DFT results

cubic BaLi (Pm$\bar{3}$m)
functional: revPBE+D3(BJ)
atomic volume: 40.6 A^3/atom

metallic silver (Ag)
functional: DFT-PBE
density of states within about 0.4 eV of the Fermi energy: 0.276 states/eV per atom

delta′-NbN (P63/mmc), -2.4% biaxial strain in the (0001) plane
functional: DFT-PBEsol
density of states within about 0.2 eV of the Fermi energy: 0.178 states/eV per atom
mean Fermi speed: 4.545 10⁵ m/s
Drude plasma energy ħω_p averaged over directions: 3.225 eV
ħω_p,ab: 3.037 eV
Drude plasma energy ħω_p along the c axis: 3.572 eV
ρ × λ (directional average): 23.40 10⁻¹⁶ Ω m²
observed: NbN (Fm-3m): plasma energy = 9.15 eV (film, Drude-Lorentz fit to a published dielectric function), plasma energy = 8.89 eV (film, Drude-Lorentz fit to a published dielectric function)

akimotoite (magnesium metasilicate), at a pressure of 3 GPa
functional: DFT-PBE
electron band mass: 0.39 m₀

AgAlTe2 (I-42d)
functional: PET-OMAD-S (machine-learned potential)
incompressibility: 47 GPa

rhombohedral NaAs$_3$ (R$\bar{3}$m)
functional: DFT-PBEsol
enthalpy of formation: 0.38 eV per atom

tetragonal V$_2$TlS$_2$ (I4/mmm)
functional: DFT-PBE
enthalpy of formation: -0.65 eV per atom

tetragonal TiTaGe$_2$ (P4/mmm)
functional: DFT-r2SCAN
density of states within about 0.2 eV of the Fermi energy: 0.559 states/eV per atom
mean Fermi speed: 4.412 10⁵ m/s
VRH shear modulus G: 62.26 GPa
E$_{Hill}$: 162.8 GPa
C$_{11}$: 219.8 GPa
C$_{12}$: 151.1 GPa